First-principles data

compound  space group  case  method  remark  calculated VBM–CBM gap [eV]  experiment
alpha-Bi$_{2}$O$_{3}$  P2$_{1}$/c  -  HSE06, corrected for spin-orbit coupling  -  3.27  band gap = 2.85 eV (α, monoclinic)
KP$_{3}$Si$_{2}$  C2/c  on the r2SCAN structure  G₀W₀@r2SCAN  -  1.98  -
CsYCdSe3  Cmcm  -  r2SCAN  -  2.69  optical gap = 2.54 eV (for light along the 11.1 Å axis, at an unstated temperature, by optical absorption, on a single crystal)
beta-O$_{3}$U  P2$_{1}$  -  r2SCANh  -  2.75  band gap = 2.17 eV (experimental value quoted from Idriss)
cubic BaO$_{3}$Sn  Pm$\bar{3}$m  on the r2SCAN structure  PBE0  -  3.23  band gap = 2.99 eV (cubic perovskite, single crystal, 297 K, indirect, optical transmission)
chalcopyrite AgGaS2  I-42d  -  rev-vdW-DF2  -  0.88  band gap = 2.64 eV (optical absorption edge)
CuFeSe$_{2}$  P$\bar{4}$2m  -  HSE06+D3  D3 may have made this false  1.51  -
K3SmAs2S8  C2/c  -  B3LYP  4f levels left out  3.13  band gap = 2.2 eV (UV/vis/NIR spectroscopy)
chalcopyrite As$_{2}$CdSi  I$\bar{4}$2d  on the r2SCAN structure  HSE06, changed by as much as spin-orbit coupling changes the semilocal one  -  1.39  band gap = 1.55 eV
Cs$_{2}$Hg$_{3}$I$_{8}$  Cm  -  optB86b-vdW  -  1.54  -
InPS$_{4}$  I$\bar{4}$  on the r2SCAN structure  G₀W₀@HSE06  -  4.21  band gap = 3.44 eV
F$_{2}$S$_{3}$SnSr$_{2}$  Pnma  -  vdW-DF3-opt2  -  1.91  F2S3SnSr2 (orthorhombic): band gap = 3.06 eV
NiO$_{6}$Ta$_{2}$  P4$_{2}$/mnm  -  HSEsol  -  4.40  -
alpha-ClCs  -  on the r2SCAN+rVV10 structure  r2SCAN0  -  7.69  band gap = 8.3 eV
zircon-type YAsO4  I41/amd  -  revTPSS  -  4.21  -
LiNb3O8  P21/c  -  HSE06+D3  -  4.76  band gap = 3.71 eV (powder, diffuse reflectance)